## orthorhombic FeSO4 (space group Cmcm)
r2SCAN results
net magnetic moment: 0.67 μB per atom

## CdZnSnO4 (space group Pmc21), at 4 GPa
WC results
volume: 11.5 Å³ per atom

## trigonal TiMoSe4 (space group P-3m1)
LDA (VWN) results
density of states within about 0.2 eV of the Fermi level: 0.395 states/eV per atom

## tetragonal Be2RuPt (space group P4/mmm), external pressure of 6 GPa
PBEsol results
change in volume: -2.365 %

## orthorhombic Sb2SSeI2 (space group Pmn21)
PBE+D3(BJ) results
mean electron effective mass: 0.33 electron masses

## rhombohedral ordered Ge0.25Si0.75 (space group R3m), external pressure of 1 GPa
PET-OMAD-S (machine-learned potential) results
remark: without LO-TO splitting
highest zone-center phonon frequency: 495 cm⁻¹
experimental value: Ge0.25Si0.75 (diamond-type random alloy, Fd-3m): highest zone-centre phonon = 502 cm⁻¹ (film, 300 K, Raman scattering)

## wurtzite SiC, from an initial WZ structure
PBE+D3 results
volume: 10.4 Å³ per atom
experimental value: volume = 10.34 Å³/atom (diffraction)

## orthorhombic WMo2Si6 (space group C222), -2% strain applied along the [100] axis
PBEsol results
volume: 13.1 Å³ per atom

## monoclinic Ti2CrN3 (space group C2/c)
r2SCAN results
density of states within about 0.4 eV of the Fermi level: 0.436 states/eV per atom
spin polarisation near the Fermi level: 10.87 %
largest spin moment on one atom: 2.477 μB

## InGaPAs (space group P3m1)
PBE results
formation energy: -0.26 eV per atom

## Zr2Nb3CN4 (space group Immm)
MACE-MPA-0 (machine-learned potential) results
formation energy: -1.15 eV per atom

## rhombohedral Au6CdZrSe6 (space group R3), external pressure of 2 GPa
HSEsol results
theoretical smallest direct gap: 1.104 eV

## monoclinic ordered ZnGa0.5Al1.5O4 (space group Cm)
PBE results
lattice constant a: 17.35 Å
lattice constant b: 3.118 Å
lattice constant c: 5.402 Å
density: 4.678 g/cm³
mean distance to the nearest neighbour: 1.923 Å
β of the conventional cell: 95.95 °

## LiGdSiO4 (space group Pnma)
PBE+U results
volume: 12.7 Å³ per atom

## rhombohedral GaAlO3 (space group R32)
PBE results
mean electron effective mass: 0.30 electron masses

## hexagonal PbSrSn2O6 (space group P-6m2)
PBEsol results
remark: doubtful
hole mass (harmonic mean over directions): 1.228 m_e

## tetragonal CdSnSe2 (space group P4/nmm)
rev-vdW-DF2 results
density: 6.017 g/cm³
mean distance to the nearest neighbour: 2.781 Å
lattice constant a: 5.216 Å
lattice constant c: 7.895 Å
mean distance from the Se site to its 4 nearest neighbours: 2.827 Å

## trigonal HfGeSi2O8 (space group P3m1), external pressure of 4.5 GPa
PBEsol results
hole mass (harmonic mean over directions): 1.687 m_e

## rhombohedral BeZn3S4 (space group R3m)
r2SCAN results
mean electron effective mass: 0.23 electron masses

## MoWO5 (space group I4mm), at 20 GPa
PBE results
change in volume: -23.75 %

## Bi2OS2, isolated sheet
PBE results
ionization potential: 5.18 eV

## orthorhombic Ga3SbAs2 (space group Imm2)
PBEsol results
bulk modulus: 62 GPa

## hexagonal Tm9V4P (space group P63/mmc)
PBE results
formation energy: -0.06 eV per atom

## nickeline (NiAs) (space group P63/mmc), at 2.5 GPa
PBEsol results
lowest optical phonon at the zone centre (negative if imaginary): 121.2 cm⁻¹